Calculated properties

With optB88-vdW, we obtain for Rh5Fe (space group P4/mmm) (at 5 GPa) (remark: not the ground state) a calculated band gap of 0.00 eV. Calculations on Co5Ni (space group Cmmm) with OFR2 yield a calculated band gap of 0.00 eV. With MACE-MPA-0 (machine-learned potential), we obtain for Al3CuNiPdZr3 (space group P-6) (+0.75% isotropic strain within the (11-20) plane) a volume of 17.0 Å³/atom. Calculations on Ag2HgPd4 (space group Immm) with DFT-r2SCAN yield a formation energy of -0.12 eV/atom. With DFT-PBEsol, we obtain for TiVCr2N4 (space group Pmm2) (at 1.5 GPa) (remark: doubtful) a volume of 8.6 Å³/atom. Calculations on Bi4Sc5Te (space group Immm) (lattice fixed to that of Sc5Bi4Se) with DFT-PBEsol yield a density of states within about 0.2 eV of the Fermi level of 0.295 states/eV per atom. With DSH, we obtain for BrNO (space group Pnma) a calculated smallest direct gap of 2.376 eV. With HSE06+D3, we obtain for C8H7SbS2 (space group P21) a volume of 14.1 Å³/atom. Calculations on cubic N4Si3 (-1.5% isotropic strain within the (111) plane) with DD-RSH-CAM yield a calculated band gap of 5.47 eV. Experimentally, unstrained N4Si3 (Fd-3m) has a band gap of 5.05 eV. Calculations on mu-Co6Ta7 (+0.5% isotropic strain within the (0001) plane) with EAM (force field) yield an energy relative to the unstrained cell of 0.619 meV/atom and a mean in-plane stress, positive in tension of 1.349 GPa. Calculations on Mo2S2Se2Te2W (space group P3m1) (P3m1 configuration, 4% heteroatomic pairs) with DFT-r2SCAN (remark: doubtful: it includes the strain energy of another functional's geometry) yield an energy relative to the P3m1 order with 0% unlike pairs of -1.226 meV/atom. With HISS, we obtain for Pt5GeP (space group P4/mmm) (on the lattice of Pt5SnP) a density of states within about 0.2 eV of the Fermi level of 0.302 states/eV per atom. With QSGW, we obtain for 2H-CuAlO2 (space group P63/mmc) (+0.8% uniaxial strain along [11-20]) a calculated band gap of 4.41 eV. With rev-vdW-DF2, we obtain for SeZn (space group P63/mmc) a density of states within about 0.2 eV of the Fermi level of 0.172 states/eV per atom, a mean Fermi velocity of 3.483 10⁵ m/s and an energy relative to the R-3m structure of 134.7 meV/atom. Calculations on Ti2MoGe2 (space group P4/mbm) with AM05 yield a formation energy of -0.62 eV/atom. With DFT-PBEsol, we obtain for Co4Fe5Pd (space group P4/mmm) a volume of 11.4 Å³/atom. With DFT-r2SCAN, we obtain for AlAs3Ga2 (space group I-4m2) (biaxially strained by +2.4% in the (001) plane, cell otherwise fixed) a lowest optical phonon at the zone centre (negative if imaginary) of 83.39 cm⁻¹. Calculations on SnTi2 (space group P63/mmc) with DFT-r2SCAN yield a volume of 18.1 Å³/atom. In experiments on it, the volume is 17.81 Å³/atom (diffraction). Calculations on CdNRhSr2 (space group P4/mmm) (-2% strain applied along the [001] axis) with PBEsol+DMFT yield a largest lasting moment of a d shell in the paramagnet of 0.045 μB, a largest instantaneous moment of a d shell of 1.148 μB and a mass enhancement of the quasiparticles of 1.028. Calculations on RuBi4Br2 (space group I4/m) (+1% biaxial strain in the (110) plane) with r2SCAN+D3(BJ) (remark: doubtful: the cells may differ in a second way, such as a distortion that only some of them made, so their differences needn't come from the stated change) yield a volume of 31.6 Å³/atom. Calculations on hexagonal CNa2O3 (-0.5% isotropic strain within the (0001) plane) with evGW@r2SCAN yield a calculated smallest direct gap of 7.233 eV. With DD-RSH-CAM, we obtain for HfO6Pb2Sr (space group F-43m) a calculated band gap of 5.09 eV. Calculations on RbInAs (space group C2/m) with r2SCANh yield a calculated smallest direct gap of 1.357 eV. Calculations on In4GaP4As (space group I-4m2) with DFT-PBEsol yield a lowest optical phonon at the zone centre (negative if imaginary) of 48.11 cm⁻¹. Calculations on epsilon-NNb (space group P63/mmc) (under 1.5 GPa pressure) with TM yield a density of states within about 0.2 eV of the Fermi level of 0.528 states/eV per atom. With DFT-PBEsol, we obtain for CaRhO3 (space group Cmcm) a volume of 11.0 Å³/atom. Calculations on LiSc2BiO6 (space group R3) with optB88-vdW yield a calculated smallest direct gap of 2.555 eV. Calculations on ordered Hf0.75Zr0.25Fe (space group P4/mmm) (under +3.38% shear between [110] and [001]) with DFT-r2SCAN yield a mean distance to the nearest neighbour of 2.660 Å, a shortest distance from Zr to its first shell of neighbours of 2.677 Å and a longest distance from Zr to its first shell of neighbours of 2.774 Å. With MACE-MPA-0 (machine-learned potential), we obtain for Cs2NaScCl6 (space group P4/mmm) (P4/mmm order with 33% unlike pairs) an energy relative to the Fm-3m order of 95.38 meV/atom. With PET-OMat-S (machine-learned potential), we obtain for ordered NaIn0.5Al0.5S2 (space group I-4) a bulk modulus of 33 GPa. Calculations on LiScTe2 (space group Pnnm) with SCAN+rVV10 (remark: doubtful: it includes the strain energy of another functional's geometry) yield an energy relative to the P-3m1 order of 36.93 meV/atom. With DFT-HSE06, we obtain for CoHf5Zn4 (space group P4/mmm) a density of states within about 0.2 eV of the Fermi level of 0.355 states/eV per atom.